{"compound": "Sn₂Ge₄Si₃C₃", "space_group": "Cm", "method": "r2SCAN meta-GGA", "computed Eg [eV]": 0.00}
{"compound": "NaCs₂AsBrCl₅", "space_group": "I4mm", "method": "HSE06 hybrid DFT", "computed Eg [eV]": 3.77}
{"compound": "Mo₆V₄TiZr", "space_group": "C2/m", "method": "mBEEF", "volume per atom [Å³ per atom]": 15.0}
{"compound": "NbNa₃Se₄", "space_group": "I4̄3m", "method": "r²SCAN-L", "harmonic mean of the directional hole effective masses [m_0]": 0.703}
{"compound": "Al2PSb", "space_group": "R3m", "system": "at 4 GPa", "method": "GGA-PBEsol", "volume per atom [Å³ per atom]": 23.3}
{"compound": "ZnNa₃F₆", "space_group": "R3", "method": "SevenNet-l3i5 (machine-learned potential)", "volume per atom [Å³ per atom]": 13.7}
{"compound": "ZnSb₂", "space_group": "Pna2₁", "method": "GGA-PBEsol", "heat of formation [eV per atom]": 0.02}
{"compound": "Ga₂CuPd₄Y", "space_group": "P4/mmm", "method": "r2SCAN meta-GGA", "volume per atom [Å³ per atom]": 15.7}
{"compound": "CdMgRb₂F₆", "space_group": "Fm3̄m", "system": "(001) biaxial strain, ε = +0.75%", "method": "r2SCAN meta-GGA", "volume per atom [Å³ per atom]": 15.2}
{"compound": "PtPdMg₂Ca", "space_group": "Cmcm", "method": "PET-OMat-S (machine-learned potential)", "volume per atom [Å³ per atom]": 21.1}
{"compound": "GaMnGe", "space_group": "P4/nmm", "system": "-0.8% uniaxial strain parallel to [100]", "measured": "unstrained GaMnGe (P4/nmm): a = 3.966, c = 5.885 Å", "method": "r2SCAN meta-GGA", "length of lattice vector c [angstrom]": 5.902, "ρ [g/cm³]": 6.939, "average nearest-neighbour interatomic distance [angstrom]": 2.521, "shortest Ga–X distance (X in the first shell) [angstrom]": 2.485, "d_max from Ga to its first coordination shell [angstrom]": 2.830, "mean lateral strain ε_lat [%]": 0.110}
{"compound": "GaZn₂Ti₃", "space_group": "P4/mmm", "system": "ε_biax = +1.5% in the (001) plane, all other strains zero", "method": "r2SCAN meta-GGA", "lowest optical phonon frequency at Γ (imaginary shown as negative) [cm⁻¹]": 103.6}